Calculated properties

With HSE, we obtain for Sn2Ge3STe4 [Cm] a median energy of optical excitations of 2.416 eV.
Calculations on Mo2AsS2 (010) [P21/m, No. 11] (7.9 Å film) with GGA-PBEsol yield an E_surf of 1.46 J/m².
Calculations on GaPt2Zr2 (100) [C2/c, No. 15] (4.4 Å film) with r²SCAN yield an electronic density of states near the Fermi level (within about 0.2 eV) of 0.670 states/eV per atom.
With GGA-PBEsol, we obtain for the (11-20) surface of YGaGe [P3m1] (6.2 Å film) a workfunction of 4.20 eV.
With GGA-PBEsol, we obtain for Ir2NbYSb2 (010) [Pmn21, No. 31] (9.0 Å film) a conduction band minimum below the vacuum level of 3.48 eV.
With HSE, we obtain for the neutral point defect V_Ca (4-fold site) in NbCa5N4F2 [Amm2, No. 38] (36-atom cell, from the pure elements) (remark: doubtful: it includes the strain energy of another functional's geometry) an E_form of 0.42 eV.
In the lab, Tb2Pd2In (P4/mbm) shows an ordered moment of 8.7 μB (for Tb, 1.7 K, neutron powder diffraction). Calculations on Tb2Pd2In [P4/mbm] with HSE yield an electronic density of states near the Fermi level (within about 0.2 eV) of 0.481 states/eV per atom, a degree of spin polarisation around E_F of 13.01 % and a maximum atom-resolved spin moment of 6.068 μ_B.
Calculations on the point defect Al_Ni (site 2 of 5) in Ni8PtCoMn2 [P2/m, No. 10] (6.25% Al) with r²SCAN yield a lattice parameter a of 5.104 Å, a cell length b of 3.561 Å, a lattice parameter c of 8.080 Å, a mean dopant–neighbour distance over the 12 closest atoms of 2.571 Å and a relative change in mean atomic volume of 0.978 %.
With Hartree-Fock, we obtain for angelellite (Fe4As2O11) [P-1] (remark: not the ground state) a computed largest spacing between adjacent energy levels near the Fermi level of 13.18 eV and a computed occupied-unoccupied gap of 13.18 eV.
Calculations on the point defect Bi_Ti (4-fold site) in Ti4BaO6 [P4/mmm, No. 123] (1 in 12) with LDA yield an electronic density of states near the Fermi level (within about 0.4 eV) of 0.438 states/eV per atom.
Calculations on BiCs6SbTe6 [R3m, No. 160] with r²SCAN+rVV10 yield an electron effective mass of 0.54 m_e.
Calculations on NiFeMn2 [I-4m2, No. 119] with HSE yield a computed band gap of 0.00 eV.
Calculations on InCuAg2S4 [I-4, No. 82] with r²SCAN-L yield an electronic density of states near the Fermi level (within about 0.4 eV) of 0.660 states/eV per atom.
Experimentally, undoped ZnCu2GeS4 (stannite, I-42m) has a band gap of 2.25 eV (300 K, direct). Calculations on the point defect Sn_S in stannite ZnCu2GeS4 [I-42m, No. 121] (6.25% Sn) with HISS yield a computed largest spacing between adjacent energy levels near the Fermi level of 0.343 eV.
With GGA-PBEsol, we obtain for Ru2Mo (0001) [P63/mmc, No. 194] (19.6 Å film) an electronic density of states near the Fermi level (within about 0.2 eV) of 1.030 states/eV per atom.
With GGA-PBEsol, we obtain for Bi2SnGa2 (101) [I4/mmm, No. 139] (11.2 Å film) a computed band gap of 0.00 eV.
Calculations on NbZr3Te8 [R-3m, No. 166] with HSE06+D3(BJ) yield a computed band gap of 0.00 eV.
Calculations on In substituting for Mg in Mg2YPd5 [I4/mmm] (1 in 8) with rMS-RPBEl yield an electronic density of states near the Fermi level (within about 0.4 eV) of 0.334 states/eV per atom.
Calculations on InCu8 (100) [I4/mmm, No. 139] (11.6 Å film) with GGA-PBEsol yield an electronic density of states near the Fermi level (within about 0.2 eV) of 0.353 states/eV per atom.
With PET-OMat-S (machine-learned potential), we obtain for the neutral point defect V_Fe (site 3 of 4) in Fe8Sc3Mg [R3m, No. 160] (36-atom cell, from the pure elements) an E_form of 2.35 eV.
In experiments on SiSe2 (phase not stated), the band gap is 2.4 eV. Calculations on SiSe2 [P21/c, No. 14] with DD-PBE0 yield a computed largest spacing between adjacent energy levels near the Fermi level of 3.525 eV and a computed occupied-unoccupied gap of 3.525 eV.
Calculations on the point defect Sb_Nb in NbLi2O3 [C2/m, No. 12] (1 in 6) with HSE yield a computed largest spacing between adjacent energy levels near the Fermi level of 2.311 eV and a computed occupied-unoccupied gap of 1.907 eV.
With HSE, we obtain for the point defect Si_Sb in Al4Sb3P [P-43m, No. 215] (4.17% Si) a computed largest spacing between adjacent energy levels near the Fermi level of 1.385 eV and a computed occupied-unoccupied gap of 0.000 eV.
Calculations on HfK2HF5 [Amm2, No. 38] with HSE (remark: doubtful: it includes the strain energy of another functional's geometry) yield an energy relative to the composition-weighted average of K2HfH6 and K2HfF6 in their P-62m forms of 9.314 meV/atom.
Calculations on Mo2WTa (010) [Imm2, No. 44] (4.5 Å film) with r²SCAN yield an electronic density of states near the Fermi level (within about 0.2 eV) of 1.280 states/eV per atom.
With HSE, we obtain for Al2Hf6N (111) [Fm-3m, No. 225] (15.0 Å film) an electronic density of states near the Fermi level (within about 0.2 eV) of 0.587 states/eV per atom.
Calculations on InTi4SbN2 (11-20) [P-6m2, No. 187] (7.9 Å film) with r²SCAN+D3(BJ)-ATM (remark: doubtful: it includes the strain energy of another functional's geometry) yield an E_surf of 1.76 J/m².
Calculations on Pt5Rh2Mo2 (100) [C2/m, No. 12] (12.4 Å film) with PET-OMat-S (machine-learned potential) yield an E_surf of 2.05 J/m².
With r²SCAN, we obtain for the point defect Pt_Ir in Al6IrSi2 [P31m, No. 157] (1 in 6) a substitutional energy of 0.07 eV.
Calculations on BiCu3Ba2O6 (101) [P4/mmm, No. 123] (7.3 Å film) with r²SCAN yield an E_surf of 0.76 J/m².
Calculations on PdCo4Mn [P2/m, No. 10] with SevenNet-l3i5 (machine-learned potential) yield a mean atomic volume of 12.1 Å^3/atom.
Calculations on a 2D slab of ZnPSeS2 [C2/m, No. 12] (2 layers) with HSE06+D3 yield a cleavage energy of 0.21 J/m².